Calculated properties

## MgO [Fm-3m], +2.25% shear strain between [001] and [110]
r2SCAN+D4 results
strain-induced change in total energy: 2.309 meV per atom
shearing stress (τ): 3.610 GPa

## YAlN2 [P3m1, #156], +2% biaxial strain in (0001), no Poisson relaxation
GW (G0W0 from PBEsol) results
computed lowest direct bandgap: 3.065 eV

## rock-salt NaCl [Fm-3m, #225], pressure: 6 GPa
DFT (PBEsol) results
Poisson's ratio from the Hill-averaged bulk and shear moduli: 0.314
longitudinal sound velocity v_l (polycrystalline): 5.615 km s⁻¹
polycrystalline transverse sound velocity: 2.923 km s⁻¹
Debye temperature derived from elastic moduli: 366.8 K
measured: NaCl (halite, Fm-3m) at ambient pressure: transverse speed of sound 2.65 km/s; NaCl (rock salt, Fm-3m) at ambient pressure: longitudinal speed of sound 4.547 km/s (300 K, Hill average of measured single-crystal constants, ultrasonic pulse), Debye temperature 281 K; NaCl (rocksalt, Fm-3m) at ambient pressure: Poisson's ratio 0.26

## AgCuAl2 [P3m1]
DFT (PBE) results
mean magnitude of the group velocity on the Fermi surface: 8.597 10⁵ m/s

## TiSiC2 [P3m1, #156], +2% uniaxial deformation along [1-100]
DFT (PBEsol) results
compression modulus: 169 GPa

## Nowotny–Juza LiZnP, pressure: 6 GPa
PET-OMAD-S (machine-learned potential) results
G_VRH: 61.26 GPa
polycrystalline Young's modulus (Hill): 150.1 GPa
C11: 158.0 GPa
C12: 57.55 GPa
C44: 69.94 GPa
Poisson's ratio from the Hill-averaged bulk and shear moduli: 0.225

## Ga2AlN3 [I-4m2, #119]
HSE06 hybrid DFT results
computed lowest direct bandgap: 3.769 eV
measured: Ga2AlN3 (alloy, P63mc): band gap 4.09 eV (film, photoluminescence peak)

## Zn2STe [P3m1], at 1 GPa
PET-OMat-S+D3(BJ) (machine-learned potential) results
κ_l,avg (300 K): 7.191 W/(m·K)
κ_L perpendicular to c at 300 K: 7.733 W/(m·K)
κ_L along the c axis at 300 K: 6.107 W/(m·K)
mean κ_lat of the monoisotopic crystal at T = 300 K: 7.413 W/(m·K)